DFT results

According to r2SCAN+rVV10, TlCu2S2 (I4/mmm) has a volume of 18.8 Å³ per atom. When it is measured, the volume is 19.09 Å³/atom (diffraction). At the PBEsol, at 300 K with vibrations level, DyPd2Sn (P63/mmc) shows a volume at 300 K with vibrations by PBEsol of 19.76 Å³ per atom. When DyPd2Sn (Fm-3m) is measured, the volume is 18.97 Å³/atom (diffraction).